Computed values

Formula	Symmetry	Case	Functional	Remark	Result	measured
B1 lithium chloride	-	-1% (001) biaxial strain	GGA-PBE	doubtful	directionally averaged hole effective mass (harmonic mean) 1.161 mₑ	-
VSnSe2S2	P3m1	-	rev-vdW-DF2	-	density of electronic states g(E) within roughly 0.2 eV on either side of the Fermi level 0.416 states/eV per atom; spin polarization near the Fermi level 77.50 %; highest spin moment of any atom 1.179 μ_B	-
Sc4HgPb	P-6m2	-	GGA-PBEsol	-	volume per atom 22.1 Å³ per atom	-
Sc5InN6	P-3m1	-	PET-OMAD-S (machine-learned potential)	-	compression modulus 196 GPa	-
ordered Hf0.5Ti0.5O2	P21	+0.8% (001) biaxial strain	PET-OMat-S (machine-learned potential)	-	volume per atom 10.9 Å³ per atom	-
Ta4WNbC6	P3m1	-	GGA-PBE	-	density of electronic states g(E) within roughly 0.4 eV on either side of the Fermi level 0.355 states/eV per atom	-
tungsten trioxide (WO3)	Pm-3m	under biaxial strain of +1.6% in the (110) plane, other dimensions fixed	DFT-LDA	doubtful	shortest W–neighbor distance in the first coordination shell 1.897 angstrom; maximum first-shell bond length around tungsten 1.912 angstrom	-
cubic thorium dioxide	-	[001]–[110] shear strain: +5.4%	GGA-PBEsol	without LO-TO splitting	highest phonon wavenumber at q = 0 (without LO–TO splitting) 457 cm^-1	unstrained ThO2 (Fm-3m): highest zone-centre phonon 465.7 cm⁻¹ (Raman)
Sn3Ge4S7	C2/m	-	PET-OMat-S (machine-learned potential)	-	volume per atom 22.3 Å³ per atom	-
NbWS4	-	sheet, both in-plane lattice constants changed by +1.6%	GFN1-xTB (tight binding)	without LO-TO splitting	highest phonon wavenumber at q = 0 (without LO–TO splitting) 395 cm^-1	-
Rb2LiTe3	Cmcm	-	PET-OMat-S (machine-learned potential)	without LO-TO splitting	highest phonon wavenumber at q = 0 (without LO–TO splitting) 372 cm^-1	-
Ge2SbAlTe5	P3m1	under biaxial strain of +2% in the (0001) plane, other dimensions fixed	r²SCAN	-	theoretical E_g 0.19 eV	-